Simulation summary

Calculations on ZnBeTe2 [P3m1] (temperature: 300) with HSE yield a κ$_{L}$ along c at 300 K (HSE06, phonon BTE) of 8.74 W m⁻¹ K⁻¹ and a κ$_{L}$ enhancement of the isotopically pure crystal over natural abundance at 300 K in HSE06 of 9.2 %.
Calculations on Bi2Te3 [P63/mmc] with vdW-DF-cx yield an average volume per atom of 34.9 Å³/atom. As measured, Bi2Te3 (R-3m) has a volume of 33.95 Å³/atom (diffraction).
Calculations on Sr3BP3 [P63/m] with HSE yield a highest Γ-point phonon frequency without LO–TO splitting (HSE06) of 631 cm⁻¹, an IR intensity of the strongest mode (HSE06) of 1579 km/mol per formula unit, a summed intensity of all IR-active modes per unit volume with the HSE06 hybrid functional of 18.54 km/mol per Å³, a strongest IR line intensity normalized to the sum of all IR intensities, calculated with HSE06 of 45 % and a ν (strongest IR line, HSE06) of 631 cm⁻¹.
Calculations on δ-WO$_{3}$ with r²SCAN (remark: without LO-TO splitting) yield a top zone-centre optical mode of 1075 cm⁻¹.
Calculations on rhombohedral BeGaNS [No. 160] with HSEsol yield a net magnetization of 0.00 Bohr magnetons per atom.
Calculations on BiAsO [P21/m] with r²SCAN yield a shear modulus μ of 21 GPa and an elastic modulus (E) of 55 GPa.
With r²SCAN, we obtain for cubic V$_{3}$O$_{4}$ [No. 214] an average volume per atom of 10.3 Å³/atom.
With r²SCAN+U, we obtain for monoclinic W$_{4}$SiO$_{12}$ [No. 15] a net magnetization of 0.00 Bohr magnetons per atom.